Calculated properties

Formula & Symmetry & expt. & Method & Computed direct band gap [eV] \\
\hline
tetragonal SiO2 & I4_1/amd & SiO2 (P42/mnm): optical gap = 8.75 eV (single crystal, 290 K, optical absorption threshold) & vdW-DF-C09 & 6.308 \\